{"formula": "Hf₃Zr₃Mo₄N₆S₈Br₃F₃", "sg": "No. 143", "xc": "r²SCAN", "calculated electronic band gap [eV]": 1.90}
{"formula": "Mg₂ZnO₃", "sg": "No. 71", "xc": "HSE06", "calculated electronic band gap [eV]": 4.76}
{"formula": "Ba₄Sc₂Hf₂O₁₁", "sg": "No. 123", "xc": "HSE06", "calculated electronic band gap [eV]": 3.22}
{"formula": "Al₄SbAs₃", "sg": "No. 186", "xc": "r2SCAN+rVV10", "calculated electronic band gap [eV]": 1.45}
{"formula": "BaBPO₅", "sg": "No. 154", "xc": "DD-r2SCANH with spin-orbit coupling", "calculated electronic band gap [eV]": 9.70}
{"formula": "MgCdSn2As4", "sg": "I-4", "xc": "HSE06", "calculated electronic band gap [eV]": 0.84}
{"formula": "SmBO3", "sg": "Pnma", "xc": "r²SCAN", "remark": "4f levels left out", "calculated electronic band gap [eV]": 5.32}
{"formula": "ZnO", "sg": "P63", "xc": "HSE06", "calculated electronic band gap [eV]": 2.54, "experiment": "ZnO (P63mc): band gap 3.2 eV (300 K)"}
{"formula": "Al₅Si₁₈C₂₀PN₄", "sg": "No. 6", "xc": "HSE06", "calculated electronic band gap [eV]": 2.67}
{"formula": "VMoO₅", "sg": "No. 62", "xc": "HSE06", "calculated electronic band gap [eV]": 2.08, "experiment": "VMoO5 (P4/n): band gap 1.6 eV (photoacoustic spectroscopy)"}
{"formula": "Si₅S₂", "sg": "No. 115", "xc": "HSE06", "calculated electronic band gap [eV]": 0.90}
{"formula": "KCr₂₀S₃₂", "sg": "No. 12", "xc": "r²SCAN", "calculated electronic band gap [eV]": 0.00}
{"formula": "PbO", "sg": "P4/nmm", "xc": "DD-r2SCANH with spin-orbit coupling", "calculated electronic band gap [eV]": 2.71, "experiment": "band gap 1.9 eV (tetragonal, indirect)"}
{"formula": "Si₅O₂N₂", "sg": "No. 4", "xc": "r²SCAN", "calculated electronic band gap [eV]": 1.35}
{"formula": "RbNbTeO₆", "sg": "No. 46", "xc": "r²SCAN", "calculated electronic band gap [eV]": 3.13}
{"formula": "KCuP₂S₆", "sg": "No. 140", "xc": "HSE06", "calculated electronic band gap [eV]": 2.26}